{"formula": "Ca3AgMg2", "sg": "P4/mmm", "xc": "MACE-MPA-0 (machine-learned potential)", "atomic volume [Å³ per atom]": 29.3}
{"formula": "Ca2MgSe3", "sg": "Immm", "xc": "r2SCAN meta-GGA", "atomic volume [Å³ per atom]": 24.3}
{"formula": "CaMnSi₂O₆", "sg": "R3̄", "case": "uniaxially strained by -3% along [112̄0]", "xc": "r2SCAN+rVV10", "atomic volume [Å³ per atom]": 12.4, "measured": "unstrained CaMnSi2O6 (C2/c): volume = 11.48 Å³/atom (diffraction)"}
{"formula": "Ba3In2O6", "sg": "I4/mmm", "xc": "BEEF-vdW", "atomic volume [Å³ per atom]": 18.1, "measured": "volume = 17.33 Å³/atom (diffraction)"}
{"formula": "In₃Al₂P₂Sb₃", "sg": "R3m", "xc": "SevenNet-0 (machine-learned potential)", "atomic volume [Å³ per atom]": 29.9}
{"formula": "FeCoAl₂", "sg": "Fm3̄m", "case": "at 10 gigapascals", "xc": "DFT-LDA", "atomic volume [Å³ per atom]": 10.6}
{"formula": "Ca₂OS", "sg": "R3̄m", "xc": "LAK", "atomic volume [Å³ per atom]": 18.5}
{"formula": "WNi₃MgZn", "sg": "I4/mmm", "xc": "r2SCAN+rVV10", "atomic volume [Å³ per atom]": 12.5}